First-principles data

VMoN<sub>2</sub> (No. 164) (-3% biaxial strain parallel to (0001)) was studied in DFT (PBEsol), where its calculated bandgap energy equals 0.0 eV. Within DFT (PBEsol), ReAl6 (Cmcm) is found to have a calculated bandgap energy of 0.0 eV. Measurements on it find a band gap of 0 eV (a metal, no gap). GeSi5 (Pmma) (-1.6% uniaxial strain along [010]) was studied in GFN1-xTB (tight binding), where its average electron effective mass equals 0.35 m0. Within HSE06 hybrid DFT, WMoS2Te2 (P-6m2) (-0.8% biaxial strain in the (10-10) plane) (remark: doubtful: the step to a band edge, which was taken from another method's bands, may not hold here) is found to have a calculated bandgap energy of 0.0 eV. cubic K<sub>3</sub>Sb (at a pressure of 1.5 GPa) was studied in HSEsol, where its calculated smallest direct gap equals 1.876 eV. As measured, K3Sb (cubic, Fm-3m) has a band gap of 1.4 eV (p-type). Within DFT (PBE), ordered W<sub>0.5</sub>Mo<sub>0.5</sub>GeSi (No. 8) (-2% biaxial strain parallel to (010)) is found to have an a of 8.541 angstrom, a b-axis lattice constant of 3.320 angstrom, a c-axis length of 12.49 angstrom, a D<sub>calc</sub> of 9.447 g/cm^3, an average nearest-neighbor distance of 2.602 angstrom and a shortest Mo nearest-neighbour distance of 2.584 angstrom. Within DFT (PBEsol), Al5InWO12 (P1) is found to have a calculated bandgap energy of 2.8 eV. Si<sub>7</sub>C (No. 156) was studied in r2SCAN meta-GGA, where its near-Fermi-level density of states (DOS, window half-width ≈ 0.2 eV) equals 0.064 states/eV per atom. W4Se7Te (Pm) (+0.8% biaxial strain in the (001) plane) was studied in GFN1-xTB (tight binding), where its average volume per atom equals 19 Å³/atom. Within DFT (PBEsol), Ni (Im-3m) is found to have an a of 2.755 angstrom, a D<sub>calc</sub> of 9.321 g/cm^3, an average nearest-neighbor distance of 2.386 angstrom and a minimum distance from Ni to any other atom of 2.386 angstrom. As measured, Ni (Im-3m) has a = 2.82 Å (film, 3.5 nm, grazing-angle XRD). As measured, Ni (cubic, Fm-3m) has a density of 8.9 g/cm³ (293 K). Pb4SnS5 (R-3m) was studied in DFT (PBEsol), where its calculated bandgap energy equals 0.0 eV. Experimentally, Pb0.8Sn0.2S (alloy, Pnma) has a band gap of 1.22 eV (295 K, diffuse reflectance). TiIr<sub>2</sub>NbO<sub>8</sub> (No. 65) (at a pressure of 8 GPa) was studied in r2SCAN meta-GGA, where its a equals 6.431 angstrom, its b-axis lattice constant equals 6.450 angstrom, its c-axis length equals 6.196 angstrom, its D<sub>calc</sub> equals 8.441 g/cm^3, its average nearest-neighbor distance equals 1.968 angstrom and its shortest Ti nearest-neighbour distance equals 1.941 angstrom. Hg<sub>6</sub>SeTe<sub>5</sub> (No. 156) was studied in Stillinger-Weber (force field), where its average volume per atom equals 33 Å³/atom. Within MACE-MPA-0 (machine-learned potential), ordered Ga<sub>0.5</sub>Al<sub>0.5</sub>P (No. 8) (+3% biaxial strain parallel to (010)) is found to have an average volume per atom of 22 Å³/atom. Within DFT (PBE), MgCoTi2O6 (#146) is found to have a maximum spin magnetic moment on a single atom of 2.486 μ_B. rutile (TiO<sub>2</sub>) (under biaxial strain of +1% in the (001) plane, other dimensions fixed) was studied in r2SCAN meta-GGA, where its energy relative to the unstrained structure equals 3.065 meV per atom and its mean in-plane stress σ<sub>∥</sub> (positive = tensile) equals 4.584 GPa. Within DFT (PBE), WSnO4 (P4/mmm) (+2.4% biaxial strain in the (110) plane) (remark: doubtful) is found to have an energy relative to the unstrained structure of 18.36 meV per atom. Within MACE-MPA-0 (machine-learned potential), Ti<sub>3</sub>CN<sub>2</sub> (No. 71) (under biaxial strain of +2.4% in the (010) plane, other dimensions fixed) is found to have an energy relative to the unstrained structure of 22.63 meV per atom and a mean in-plane stress σ<sub>∥</sub> (positive = tensile) of 14.47 GPa. Within RPBE, Ni2ZnGe (Fm-3m) (at 6 GPa) is found to have a near-Fermi-level density of states (DOS, window half-width ≈ 0.2 eV) of 0.533 states/eV per atom and a mean carrier speed at the Fermi energy of 5.755 10⁵ m/s. Within rSCAN, Al<sub>3</sub>NPAs (No. 156) (-2.4% biaxial strain parallel to (0001)) is found to have a calculated bandgap energy of 0.0 eV. Within DFT (PBEsol), InGe<sub>2</sub>NbO<sub>6</sub> (No. 123) is found to have an average volume per atom of 13 Å³/atom. Ga<sub>4</sub>AsN<sub>3</sub> (No. 8) was studied in r2SCAN meta-GGA, where its near-Fermi-level density of states (DOS, window half-width ≈ 0.2 eV) equals 0.059 states/eV per atom. trigonal SbI<sub>3</sub> was studied in PBEsol+D3(BJ), where its directionally averaged hole effective mass (harmonic mean) equals 1.553 m0. Within DFT (PBEsol), MoCo9 (P-6m2) (-0.8% biaxial strain in the (0001) plane) is found to have an a of 2.492 angstrom, a c-axis length of 20.11 angstrom, a D<sub>calc</sub> of 9.615 g/cm^3, an average nearest-neighbor distance of 2.437 angstrom, a shortest Co nearest-neighbour distance of 2.428 angstrom and a maximum first-shell bond length around cobalt of 2.631 angstrom.